Within r2SCAN meta-GGA, monoclinic PtPd<sub>3</sub>P (platinum palladium phosphide) (space group C2/m, no. 12) is found to have a mean atomic volume of 15.1 Å3/atom.

Within MACE-MPA-0 (machine-learned potential), orthorhombic BaSr<sub>2</sub>S<sub>3</sub> (barium strontium sulfide) (space group Immm, no. 71) is found to have a mean atomic volume of 29.9 Å3/atom.

Co7Al2 (space group P-3m1) (spins ferromagnetic) was studied in GGA-PBEsol, where its mean atomic volume equals 10.9 Å3/atom.

PbMoO4 (space group I41/amd) was studied in HSE06 hybrid DFT, where its mean atomic volume equals 17.3 Å3/atom. Experiment gives PbMoO4 (I41/a) a volume of 14.88 Å³/atom (diffraction).

Within r²SCAN+rVV10, 1T-NbSe<sub>2</sub> (space group P-3m1, no. 164) (uniaxially strained by +2.4% along [11-20]) is found to have a mean atomic volume of 22.3 Å3/atom. In experiments on unstrained NbSe2 (P-6m2), the volume is 21.56 Å³/atom (diffraction).

Within optPBE-vdW, trigonal Mo<sub>2</sub>NbSe<sub>2</sub>Te<sub>4</sub> (space group P3m1, no. 156) is found to have a mean atomic volume of 26.2 Å3/atom.

Fe2Mo (space group P63/mmc) (+0.75% biaxial strain in the (11-20) plane) was studied in GGA-PBEsol (remark: doubtful), where its mean atomic volume equals 11.8 Å3/atom.

Within r2SCAN meta-GGA, orthorhombic AgCuS<sub>4</sub>Sb<sub>2</sub> (space group Pmn2<sub>1</sub>, no. 31) is found to have a mean atomic volume of 22.4 Å3/atom.

Within HSE06+D3, triclinic C<sub>6</sub>H<sub>4</sub>F<sub>4</sub>Br<sub>2</sub>N<sub>2</sub> (space group P-1, no. 2) is found to have a mean atomic volume of 13.9 Å3/atom.

Within GGA-PBEsol, Zr5In2Sn (space group I4/mmm) is found to have a mean atomic volume of 21.4 Å3/atom.

Within MACE-MPA-0+D3(BJ) (machine-learned potential), InAlWO6 (space group P-31c, No. 163) (ε_biax = -2.4% in the (11-20) plane) is found to have a mean atomic volume of 10.9 Å3/atom.

cubic PdAgZnAl intermetallic (space group F-43m, no. 216) was studied in HSE06 hybrid DFT, where its mean atomic volume equals 15.1 Å3/atom.

Within r2SCAN meta-GGA, orthorhombic TaNb<sub>3</sub>Ni<sub>8</sub>Cu<sub>4</sub> intermetallic (space group Fmm2, no. 42) (under an applied pressure of 5 GPa) is found to have a mean atomic volume of 12.1 Å3/atom.

Within DFT-LDA, trigonal S<sub>2</sub>Se<sub>2</sub>SnW (space group P-3m1, no. 164) is found to have a mean atomic volume of 20.3 Å3/atom.

cubic Ba<sub>6</sub>MgPbO<sub>2</sub> (barium magnesium lead oxide) (space group Fm-3m, no. 225) (ε<sub>biax</sub> = -1% in the (001) plane) was studied in DFT-LDA, where its mean atomic volume equals 30.8 Å3/atom.

orthorhombic GaAlBi<sub>2</sub> intermetallic (space group Pmm2, no. 25) (ε<sub>biax</sub> = +1.5% in the (001) plane) was studied in PET-OMat-S (machine-learned potential), where its mean atomic volume equals 34.3 Å3/atom.